First-principles data

Q: What does HSE06@PBE give for K2SiF6 [Fm-3m] (+1% biaxial strain in the (111) plane)?
A: The calculated electronic band gap is 10.37 eV.
In the lab, unstrained K2SiF6 (Fm-3m) shows an optical gap of 9.6 eV (powder, 7.3 K, exciton peak in synchrotron VUV luminescence excitation spectrum).

Task: estimate the DFT-LDA result for cinnabar (HgS) [P3221] (-3% biaxial strain in the (0001) plane).
Answer: calculated electronic band gap 0.77 eV
In experiments on unstrained HgS (cinnabar (alpha), P3121), the band gap is 2.1 eV (direct).

Task: estimate the DFT (PBE) result for Sn3GeSi2N8 [Pm] (+1% biaxial strain in the (100) plane).
Answer: calculated electronic band gap 0.99 eV

Task: estimate the PBE+D3 result for a sheet of SnO (-0.8% biaxial strain in its plane).
Answer: calculated electronic band gap 2.47 eV